{"compound": "ScCoAgZn", "space_group": "Imm2, #44", "method": "hybrid DFT (HSE06)", "calculated E_gap [eV]": 0.0}
{"compound": "strontium metasilicate", "space_group": "Pm-3m, #221", "method": "DFT (PBEsol)", "lowest ω_opt(Γ) (< 0 if imaginary) [cm⁻¹]": 245.8, "lattice thermal conductivity at 300 K, averaged over x, y and z [W/m·K]": 17.12, "average lattice thermal conductivity of the isotopically pure crystal at 300 K [W/m·K]": 17.21}
{"compound": "Cs3RbBr4", "space_group": "Cmmm, #65", "system": "+1% uniaxial strain along [001]", "method": "DFT (PBEsol)", "calculated E_gap [eV]": 4.3}
{"compound": "W2Se3Te", "space_group": "P3m1", "system": "+1.5% biaxial strain in the (0001) plane", "method": "optB88-vdW", "calculated minimum direct band gap [eV]": 0.806}
{"compound": "strontium phosphide", "space_group": "C2/m, #12", "method": "DFT (LDA)", "remark": "doubtful: it includes the strain energy of another functional's geometry", "formation energy [eV atom⁻¹]": -1.1, "measured": "Sr3P2 (phase not stated): formation enthalpy -152 kcal/mol (298 K)"}
{"compound": "Sc2InSb", "space_group": "R-3m, #166", "method": "hybrid DFT (HSE06)", "density of states within about 0.2 eV of the Fermi energy [states/eV per atom]": 0.347, "mean magnitude of the group velocity on the Fermi surface [10⁵ m/s]": 6.336, "modulus of rigidity (Hill average) [GPa]": 28.95, "Hill-averaged Young's modulus [GPa]": 74.95, "elastic constant C11 [GPa]": 92.25, "elastic constant C12 [GPa]": 36.48}
{"compound": "SnS2", "space_group": "R-3m", "method": "N12-SX", "calculated minimum direct band gap [eV]": 2.548, "measured": "SnS2 (P-3m1): smallest direct gap 2.88 eV (optical measurement)"}
{"compound": "Ge3CO8", "space_group": "C2", "method": "DFT (PBEsol)", "lowest ω_opt(Γ) (< 0 if imaginary) [cm⁻¹]": 52.66, "average electronic part of the relative permittivity": 2.681, "mean long-wavelength refractive index": 1.637}
{"compound": "SrNiTeO6", "space_group": "P312, #149", "system": "+2.4% biaxial strain in the (0001) plane", "method": "hybrid DFT (HSE06)", "calculated minimum direct band gap [eV]": 3.107}
{"compound": "YLa", "space_group": "P-3m1", "method": "PET-OMAD-S (machine-learned potential)", "lowest ω_opt(Γ) (< 0 if imaginary) [cm⁻¹]": -27.39}
{"compound": "LuVO4", "space_group": "Cmcm", "method": "SevenNet-0 (machine-learned potential)", "cell volume per atom [A^3/atom]": 15, "measured": "LuVO4 (I41/amd): volume 12.80 Å³/atom (298 K, diffraction)"}
{"compound": "Y3Zr3Sb2As4", "space_group": "P-1, #2", "method": "vdW-DF3-opt1", "cell volume per atom [A^3/atom]": 23}
{"compound": "CdHOBr", "space_group": "P63mc, #186", "system": "+4.5% biaxial strain in the (0001) plane, other dimensions held", "method": "DFT (PBEsol)", "lowest ω_opt(Γ) (< 0 if imaginary) [cm⁻¹]": 21.19, "average electronic part of the relative permittivity": 4.207, "mean long-wavelength refractive index": 2.051, "signed birefringence (n_ε − n_ω)": -0.127}
{"compound": "Y3Zn2CdIn6", "space_group": "C2/m, #12", "system": "+1% uniaxial strain along [010]", "method": "DFT (r2SCAN)", "maximum first-shell bond length around yttrium [Å]": 3.228, "avg. transverse strain ε_T [%]": -0.213}
{"compound": "Nb4Mo", "space_group": "I4/m", "method": "DFT (r2SCAN)", "phonon resistivity ρ_ph perpendicular to c at T = 300 K [μΩ-cm]": 19.30, "c-axis electron-phonon resistivity at 300 K [μΩ-cm]": 14.74, "electron-phonon mass enhancement parameter λ": 0.951, "electronic mean free path ℓ at 300 K [nm]": 3.768}
{"compound": "Al3B2As5", "space_group": "R3m, #160", "system": "on the lattice of Ga3B2As5", "method": "DFT (r2SCAN)", "remark": "without LO-TO splitting", "top zone-centre optical mode [cm⁻¹]": 671}